Li5PS4Cl2 in Amm2; r2SCAN; longest S–X distance (X = first-shell neighbor): 2.051 Å
orthorhombic V2Ga4O9 in Pbam, no. 55; PBE+U; max. atomic spin moment ms: 1.910 μB
CaCdMg10 in P6/mmm; LDA; computed VBM–CBM gap: 0.00 eV
Ta5C3 in P63/mcm; r2SCAN; computed VBM–CBM gap: 0.00 eV
hexagonal ordered Mo0.5W0.5S2 in P-6m2, no. 187, biaxially strained by +1% in the (0001) plane; GFN1-xTB (tight binding) (remark: doubtful: it relaxed to a cell whose proportions differ from the given one's by over 8%); elastic strain energy: 2.267 meV per atom; half-trace of the in-plane stress tensor (compression negative): 2.067 GPa
Ta2MoVC4 in R-3m, +1.5% biaxial strain in the (0001) plane; r2SCAN; N(E) within ~0.2 eV of EF: 0.336 states/eV per atom
In3GaN4 in Cm; PBE; E_form: -0.12 eV per atom
tetragonal KNaTa2S6 in P4/mmm, no. 123; PBE (remark: doubtful: it includes the strain energy of another functional's geometry); E_form: -0.93 eV per atom
tetragonal yttrium tantalate in P-4m2, no. 115; PBEsol; directionally averaged hole effective mass (harmonic mean): 1.335 m_0
monoclinic arsenic selenide in P21/c, no. 14; LAK; computed minimum vertical band gap: 1.598 eV [measured: As2Se3 (phase not stated): smallest direct gap = 2.0 eV (single crystal, 300 K, optical absorption)]
tetragonal WAl4 in I4/m, no. 87, (100) biaxial strain, ε∥ = +2.4%, ε⊥ = 0; PBE; N(E) within ~0.2 eV of EF: 0.496 states/eV per atom; elastic strain energy: 13.35 meV per atom; half-trace of the in-plane stress tensor (compression negative): 5.644 GPa
tetragonal Ca4CCl4 in I4/mmm, no. 139; PET-OMAD-S (machine-learned potential) (remark: without LO-TO splitting); highest phonon wavenumber at q = 0 (without LO–TO splitting): 421 cm-1
rhombohedral Rb4ZnPAs in R3m, no. 160; MACE-MPA-0 (machine-learned potential); E_form: -0.39 eV per atom
WNb3 in P2/m; PBEsol; density ρ: 11.37 g/cc; avg. NN distance rNN: 2.775 Å; unit-cell edge length a: 2.782 Å; b: 4.586 Å; unit-cell parameter c: 5.378 Å; angle between the a and c axes of the conventional cell: 99.93 deg
tetragonal CoPt2Fe in I-4m2, no. 119; WC; N(E) within ~0.2 eV of EF: 0.867 states/eV per atom; mean Fermi velocity ⟨vF⟩: 3.061 10⁵ m/s; spin polarization P close to the Fermi level: -53.69 %; max. atomic spin moment ms: 2.975 μB
monoclinic Ti4Nb2C3N3 in Pm, no. 6, biaxially strained by +1.6% in the (001) plane; PBEsol; N(E) within ~0.4 eV of EF: 0.339 states/eV per atom; elastic strain energy: 8.333 meV per atom; half-trace of the in-plane stress tensor (compression negative): 8.367 GPa
tetragonal AgAuHgSiS4 in I-4, no. 82; PET-OMAD-S (machine-learned potential); E_form: -0.28 eV per atom
D022-TiGa3, -1% [110] uniaxial strain; PBE; mean strain normal to the load axis: 0.138 %
alpha-zinc orthovanadate; r2SCAN; computed minimum vertical band gap: 3.081 eV [measured: band gap = 2.96 eV (powder, UV-vis absorption edge with integrating sphere)]
rhombohedral H2TaNbO6 in R3, no. 146; PBE (remark: doubtful: it includes the strain energy of another functional's geometry); E_form: -1.73 eV per atom
monoclinic ordered SnS1.5Se0.5 in Cm, no. 8, biaxially strained by +1.5% in the (100) plane; PBE+D3(BJ); longest Se–X distance (X = first-shell neighbor): 2.711 Å; relative change in the (100) interplanar spacing: -1.550 %
InGaAsBi in Pmm2; MS2 (remark: doubtful: it includes the strain energy of another functional's geometry); E_form: -0.05 eV per atom
Fe3Mn6GeSi2 in P-3m1; PBEsol; N(E) within ~0.4 eV of EF: 0.993 states/eV per atom; spin polarization P close to the Fermi level: 12.25 %; max. atomic spin moment ms: 2.056 μB
hexagonal InC in P63mc, no. 186, in the InN lattice; SevenNet-0 (machine-learned potential); lowest optical phonon frequency at Γ (imaginary shown as negative): 45.49 cm-1